Calculated properties

MgMn3O7 (space group R-3) | PBE+U | maximum local spin moment 3.160 μB
cubic Mn1 Sc2 Se4 (space group Fd-3m, no. 227) | LDA | maximum local spin moment 4.628 μB; vs observed: ordered moment = 3.57 μB (for Mn, 1.25 K, neutron powder diffraction)
SrCaTiMnO6 (space group Pmmm), +1.5% biaxial strain in the (001) plane, other dimensions held | PBEsol | maximum local spin moment 2.323 μB | strain energy per atom 6.604 meV/atom | mean in-plane stress (negative in compression) 6.301 GPa
monoclinic Cd2 Mn3 O8 (space group C2/m, no. 12), using the Zn2Mn3O8 cell parameters | WC | maximum local spin moment 2.672 μB
Cl2 Cu1, 2D sheet | PBEsol+U (remark: doubtful: it relaxed to a cell whose proportions differ from the given one's by over 8%) | maximum local spin moment 0.559 μB
Hf3VS8 (space group P-3m1), +1% biaxial strain in the (0001) plane | HSE03 | maximum local spin moment 1.141 μB
orthorhombic Cu1 Gd1 Mg4 (space group Cmmm, no. 65) | PBE+U | maximum local spin moment 6.970 μB
ScCr6Ge6 (space group P6/mmm) | PBE | maximum local spin moment 0.000 μB
trigonal Al2 Li2 Mn2 O7 (space group P-31c, no. 163) | PBE+U | maximum local spin moment 3.930 μB
tetragonal Ag2 Cs1 F7 Fe2 (space group I4/mmm, no. 139) | PBE+U | maximum local spin moment 3.770 μB
triclinic Ca2 O5 Pd1 V1 (space group P-1, no. 2) | PBE+U | maximum local spin moment 1.010 μB
S6 Ti1 V1 Zr1, 2D sheet | HSE03 | maximum local spin moment 1.469 μB